We ran DFT-HSE06 on Rb$_3$NbCO$_8$ (space group Cm) and found that its ΔH$_f$ is -1.8 eV per atom.
We ran DFT-r2SCAN on Nb$_6$C$_5$P (space group P$\bar{3}$1m) and found that its ΔH$_f$ is -0.5 eV per atom.
We ran MS-B86bl on NaRuFeP2 (space group I-4m2) and found that its ΔH$_f$ is -0.4 eV per atom.
We ran DFT-HSE06 on WCr$_4$Al (space group F$\bar{4}$3m) and found that its ΔH$_f$ is 0.7 eV per atom.
When Mn$_3$FeZn$_2$Al$_2$ (space group Fmmm) is calculated with DFT-r2SCAN, the ΔH$_f$ is -0.2 eV per atom.
When Cu3Nb2S8 (space group P-3m1) is calculated with r2SCAN+D3(BJ), the ΔH$_f$ is -0.6 eV per atom.
When ScCuV2O7 (space group C2) is calculated with DFT-HSE06, the ΔH$_f$ is -2.5 eV per atom.
We ran DFT-r2SCAN on SrCu$_2$SiS$_4$ (space group P$\bar{4}$2$_1$m) and found that its ΔH$_f$ is -0.7 eV per atom.
When RhGe (Pnma) is measured, the formation enthalpy is -0.5897 eV/atom (direct synthesis calorimetry). We ran r2SCAN+rVV10 on rhodium germanide (RhGe) (space group P6$_3$mc) (remark: doubtful: it includes the strain energy of another functional's geometry) and found that its ΔH$_f$ is 0.0 eV per atom.
When AlP$_2$N$_3$ (space group P$\bar{3}$m1) is calculated with rev-vdW-DF2, the ΔH$_f$ is 0.0 eV per atom.
We ran DFT-PBEsol on CaLaY$_2$Te$_4$ (space group Imma) (46% unlike-species pairs, Imma ordering) and found that its ΔH$_f$ is -1.5 eV per atom.
When RuCuAl4 (space group C2/m) is calculated with DFT (LDA), the ΔH$_f$ is -0.4 eV per atom.
We ran DFT (LDA) on MnFe$_3$Te$_4$ (space group P$\bar{4}$2m) and found that its ΔH$_f$ is 0.1 eV per atom.
When Ca2Ag (space group I4/mmm) is calculated with BLYP (remark: doubtful: it includes the strain energy of another functional's geometry), the ΔH$_f$ is -0.3 eV per atom.
We ran LAK on CaPdAs (space group P$\bar{6}$m2) and found that its ΔH$_f$ is -0.9 eV per atom.
We ran DFT-HSE06 on Ru$_4$CuGa$_5$ (space group P4/mmm) and found that its ΔH$_f$ is -0.4 eV per atom.
We ran AM05 on Rh8Cu (space group I4/mmm) (remark: doubtful: it includes the strain energy of another functional's geometry) and found that its ΔH$_f$ is 0.1 eV per atom.
We ran PET-OMat-S (machine-learned potential) on ordered ScCo$_2$Mg$_{0.5}$Zn$_{0.5}$ (space group Amm2) and found that its ΔH$_f$ is -0.1 eV per atom.
When MgSc$_2$Ru (space group P4/mmm) is calculated with DFT-PBEsol, the ΔH$_f$ is -0.4 eV per atom.
We ran PET-OMat-S (machine-learned potential) on Cs$_2$CaCd$_2$Te$_4$ (space group C2/m) and found that its ΔH$_f$ is -1.0 eV per atom.
When Rb$_3$BiAs$_6$Se$_{12}$ (space group P$\bar{3}$) is calculated with DFT (LDA) (remark: doubtful: it includes the strain energy of another functional's geometry), the ΔH$_f$ is -0.4 eV per atom.
When LaCu5 (P6/mmm) is measured, the formation enthalpy is -75.7 kJ/mol (298 K). When LaCu5 (space group F-43m) is calculated with DFT-HSE06, the ΔH$_f$ is -0.1 eV per atom.
We ran RPA@r2SCAN on In$_2$BiSb (space group P$\bar{4}$m2) and found that its ΔH$_f$ is -0.1 eV per atom.
When Ru$_2$CoSi (space group F$\bar{4}$3m) is calculated with optPBE-vdW, the ΔH$_f$ is 0.1 eV per atom.